formula, symmetry, system, expt., theory, remark, cell volume per atom [Å^3/atom]
HgZn₂PSb, "P4mm, #99", -, -, DFT (LDA), doubtful: it relaxed to a cell whose proportions differ from the given one's by over 8%, 21.2
Mg₃ZnO₄ (magnesium zinc oxide), "P4/mmm, #123", -, -, PBE+D3(BJ), -, 9.5
AgAuO (silver gold oxide), "Cmme, #67", uniaxial [100] strain of +2.4%, -, r²SCAN+D4, -, 17.4
Ti₂PN, "P4/mmm, #123", pressure: 12 GPa, -, DFT-PBE, -, 11.9
Nb₄CN₂, "I4/mmm, #139", biaxially strained by +0.75% in the (001) plane, -, PET-OMAD-S (machine-learned potential), -, 12.0
SnGeSSe, R3m, -, -, DFT (LDA), -, 22.3
intermetallic LiZnAuSn, "F4̄3m, #216", pressure: 3 GPa, -, r²SCAN+SOC, -, 16.7
HgZn3Se2Te2, Pmm2, -, -, DFT-r2SCAN, -, 27.0
In₂Ga₂N₃As, "P3m1, #156", pressure: 3 GPa, -, r²SCAN+D3(BJ), -, 15.5
zinc-blende GaSb, F-43m, -2% biaxial strain in the (001) plane, -, DFT-PBEsol, -, 27.9
K₂AgLuCl₆ (potassium silver lutetium chloride), "Fm3̄m, #225", -, -, PBE+D3, -, 28.8
Cs₂Pt₃S₂Se₂, "Fmm2, #42", -, -, PET-OMAD-S+D3(BJ) (machine-learned potential), -, 25.0
silicon(IV) iodide, "P4̄3m, #215", -, SiI4 (Pa-3): volume 42.98 Å³/atom (diffraction), r²SCAN+D3(BJ), doubtful, 45.3
alpha-quartz silicon(IV) oxide, -, -, volume 12.62 Å³/atom (diffraction), DFT-PBE, -, 13.3
tellurium, "C2/m, #12", -, Te (P3121): volume 34.00 Å³/atom (diffraction), PET-MAD-S 1.6 (machine-learned potential), doubtful: it relaxed to a cell whose proportions differ from the given one's by over 8%, 32.5
zinc-blende SiGe, "F4̄3m, #216", -, -, DFT-PBEsol, -, 21.2
CuIrNiAl, R3m, -, -, DFT-PBE, -, 12.8
Ni, Fm-3m, -, volume 10.94 Å³/atom (diffraction), DFT-PBE, -, 11.0
cubic perovskite strontium titanium trioxide, -, pressure: 4 GPa, SrTiO3 (Pm-3m) at ambient pressure: volume 11.91 Å³/atom (diffraction), DFT-PBE, -, 12.0
BST 50/50, "Pmm2, #25", biaxially strained by -1% in the (100) plane, -, DFT-PBEsol, doubtful: the cell's symmetry or starting geometry may have kept it from a lower structure, 12.1
AlGa₂N₃ (aluminum gallium nitride), "Imm2, #44", biaxially strained by +1% in the (001) plane, -, rev-vdW-DF2, -, 11.3
Co4HfNbSi4, Cmmm, +2.4% biaxial strain in the (010) plane, -, DFT-r2SCAN, -, 13.3
CaMg2Bi2, P-3m1, -0.5% biaxial strain in the (0001) plane, unstrained CaMg2Bi2 (P-3m1): volume 29.76 Å³/atom (diffraction), DFT-r2SCAN, -, 29.9
Ag2CoSnO4, C2/m, spins alternating (010) planes, -, DFT-PBE, -, 13.9
TaNbN₂ (tantalum niobium nitride), "Fdd2, #43", -, -, MACE-MPA-0 (machine-learned potential), -, 10.8
CaFeO₂ (calcium iron oxide), "P4/mmm, #123", -, volume 12.69 Å³/atom (diffraction), DFT-r2SCAN, -, 11.9
Heusler LiAg₂Sn, -, -, "volume 17.90 Å³/atom (293 K, diffraction)", DFT-PBEsol, -, 17.6
CsCl-type LiPd, Pm-3m, -, volume 13.19 Å³/atom (diffraction), DFT-PBE, -, 13.4
Ti₂TaNb₃N₆ (titanium tantalum niobium nitride), "Cm, #8", biaxially strained by -2.4% in the (100) plane, -, DFT-PBE, -, 10.0
Fe3Co4Pt, Cmmm, -2.4% uniaxial strain along [001], -, EAM (force field), doubtful: it relaxed to a cell whose proportions differ from the given one's by over 8%, 11.3
GdCoNi4, Cmmm, -, -, PET-OMat-S (machine-learned potential), -, 13.7
GaAlO₃ (gallium aluminum oxide), "Pm3̄m, #221", -, -, DFT-PBE, -, 9.9